DFT results

HSE run on orthorhombic dicalcium germanide finished: computed band gap = 0.7 eV
HSEsol run on rhombohedral perovskite barium metatitanate finished: computed band gap = 3.9 eV [expt.: BaTiO3 (P4mm): band gap 3.23 eV]
r²SCAN run on intermetallic TiPd5 [Cmmm, #65] finished: computed band gap = 0.0 eV
HSE run on Ba4PtO6 [R-3c] finished: computed band gap = 3.4 eV
evGW0 run on BeCdSn2P4 (beryllium cadmium tin phosphide) [I-4, #82] finished: computed band gap = 1.7 eV
G0W0 with spin-orbit coupling run on TiW2O8 (titanium tungsten oxide) [P-3m1, #164] finished: computed band gap = 4.3 eV
r2SCAN+rVV10 run on Hg8Cd15MoSe16S8 [P1] finished: computed band gap = 0.0 eV
HSE run on CdGa4As4S [R3m] finished: computed band gap = 1.3 eV
r2SCANh run on Ni-diopside (CaNiSi2O6) finished: computed band gap = 5.3 eV
HSE run on NaGdO2 [I41/amd] finished: computed band gap = 5.4 eV
HSE run on Sn2P2Se6 (tin hexaselenohypodiphosphate) [P21/c, #14] finished: computed band gap = 1.7 eV [expt.: band gap 1.73 eV (single crystal)]
r2SCAN+rVV10 run on WAs2Te2O10 [C2/c, #15] finished: computed band gap = 2.7 eV
HSE run on Rb2HgSe2 [Pbam] finished: computed band gap = 2.7 eV
HSE run on KCuZnTe2 [Pnma] finished: computed band gap = 1.5 eV
r2SCAN+rVV10 run on HfCuGe2 [P4/nmm] finished: computed band gap = 0.0 eV [expt.: band gap 0 eV (a metal, no gap)]
r2SCAN+rVV10 run on La4Pd3GeSb8 [P-42m], no spin finished: computed band gap = 0.0 eV